compound; symmetry; case; measured; functional; remark; result
Cd1 Mn2 O6 Sn1; R3, No. 146; -; -; MACE-MPA-0 (machine-learned potential); -; "elastic constant C44 47.97 GPa; Poisson's ratio (Hill average) 0.365; longitudinal speed of sound in a polycrystal 6.049 km/s; transverse speed of sound in a polycrystal 2.788 km/s; elastic Debye temperature 408.2 K"
CdZn3S3Se; Pm; -; -; Stillinger-Weber (force field); -; "shear modulus (Hill average) 34.13 GPa; Young's modulus (Hill average) 89.14 GPa; Poisson's ratio (Hill average) 0.306; longitudinal speed of sound in a polycrystal 5.155 km/s; transverse speed of sound in a polycrystal 2.725 km/s; elastic Debye temperature 324.4 K"
InAlO3; Cm; -; -; DFT-PBEsol; doubtful: it includes the strain energy of another functional's geometry; formation energy -2.2 eV/atom
rutile TaO2; P42/mnm, No. 136; -; TaO2 (I41/a): volume = 11.31 Å³/atom (diffraction); MACE-MPA-0 (machine-learned potential); -; volume 12 Å³/atom
HfTiSi2; Cmmm; -; -; DFT (LDA); -; formation energy -0.6 eV/atom
In2 Sb2 Se1 Te5; Cm, No. 8; -; -; HSEsol; -; calculated band gap 0.0 eV
S1 Se3 V2; P3m1, No. 156; -; -; vdW-DF-C09; doubtful: it includes the strain energy of another functional's geometry; formation energy -0.8 eV/atom
h-ScN; P63/mmc, No. 194; -; ScN (Fm-3m): highest zone-centre phonon = 340.7 cm⁻¹ (film, spectroscopic ellipsometry); PW91; without LO-TO splitting; highest zone-center phonon frequency 502 cm-1
RbCdSb; P4/nmm; +2.4% biaxial strain in the (001) plane; -; DFT-r2SCAN; without LO-TO splitting; highest zone-center phonon frequency 132 cm-1
B3 AlSb; -; +4.5% biaxial strain in the (111) plane, other dimensions held; -; DFT-PBEsol; -; lowest optical phonon at the zone centre (negative if imaginary) 276.1 cm⁻¹
Au1 Pd1 Sn8; C222, No. 21; -; -; DFT-PBE; doubtful: it includes the strain energy of another functional's geometry; formation energy -0.1 eV/atom
Au1 Ge2 Pd1 Zn2; R3m, No. 160; -; -; DFT-PBEsol; -; "density 9.012 g/cm³; mean distance to the nearest neighbour 2.549 Å; lattice constant a 4.204 Å; lattice constant c 20.92 Å; mean distance from the Pd site to its 8 nearest neighbours 2.552 Å"
Br1 Pb2 Sb1; P3m1, No. 156; on the lattice of Pb2SbI; -; RPBE; -; calculated smallest direct gap 0.615 eV
orthorhombic LaTaO4; -; +1.2% shear strain between [100] and [010]; -; PET-MAD-S 1.6+D3(BJ) (machine-learned potential); -; "energy relative to the unstrained cell 0.363 meV/atom; shear stress 0.688 GPa"
Hf1 S2 Se2 Zr1; P-3m1, No. 164; -; -; r2SCAN+rVV10; -; calculated smallest direct gap 1.033 eV
Ga1 In1 Se1 Te1; P3m1, No. 156; -; -; PET-OMat-S+D3(BJ) (machine-learned potential); -; volume 30 Å³/atom
As3 Ga5 In1 P3; Cm, No. 8; -; -; PET-OMat-S (machine-learned potential); -; volume 23 Å³/atom
Co2 Fe1 Ni2 Pt3; P4mm, No. 99; -; -; MACE-MPA-0 (machine-learned potential); -; formation energy -0.1 eV/atom
KAgVO3; Cmcm; -; -; PBE+U; -; volume 16 Å³/atom
In1 N6 Sc5; C2/m, No. 12; +1% biaxial strain in the (100) plane, other dimensions held; -; DFT-PBEsol; -; "energy relative to the unstrained cell 3.353 meV/atom; mean in-plane stress, positive in tension 4.913 GPa"
Ni7 Pd1 Si8; Pm, No. 6; +1% biaxial strain in the (010) plane; -; DFT-PBE; -; "density of states within about 0.4 eV of the Fermi level 0.312 states/eV per atom; energy relative to the unstrained cell 0.365 meV/atom; mean in-plane stress, positive in tension 0.605 GPa"
La2LuScO6; Pm; on the lattice of La2LuYO6; -; HSE03; -; calculated band gap 5.1 eV
Ge3 Si2 Sn1; I-4m2, No. 119; +1.2% shear strain between [100] and [001]; -; DFT-PBE; -; "mean distance to the nearest neighbour 2.481 Å; shortest distance from Ge to its first shell of neighbours 2.449 Å; longest distance from Ge to its first shell of neighbours 2.632 Å"
ZrCuHg2; F-43m; -; volume = 21.07 Å³/atom (diffraction); DFT-PBEsol; -; volume 18 Å³/atom
GaB3As2Sb2; P3m1; at 8 GPa; -; DFT (LDA); -; density of states within about 0.2 eV of the Fermi level 0.061 states/eV per atom
LiF; Fm-3m; +0.8% uniaxial strain along [001]; unstrained LiF (Fm-3m): band gap = 14.0 eV (approximate value); DFT-PBEsol; -; calculated band gap 9.1 eV
Mo7 Ti1; C2/m, No. 12; -3% uniaxial strain along [001]; -; DFT (LDA); -; "density of states within about 0.2 eV of the Fermi level 0.503 states/eV per atom; uniaxial stress, positive in tension -9.165 GPa"
TiW2NbO8; Pmmm; +3% uniaxial strain along [010], other dimensions held; -; DFT-PBEsol; -; calculated band gap 0.0 eV
Br2 F2 Ti1; Cmmm, No. 65; +0.8% biaxial strain in the (010) plane; -; PBE+D3(BJ); -; volume 25 Å³/atom
Co1 In1 Ru1 Ta1; P4mm, No. 99; -; -; DFT-PBE; -; volume 16 Å³/atom
Sn2GeSeTe2; P-3m1; -; -; SCAN; without LO-TO splitting; highest zone-center phonon frequency 154 cm-1
antifluorite Li2Se; Fm-3m, No. 225; -; -; HSE06@PBE; -; calculated band gap 3.8 eV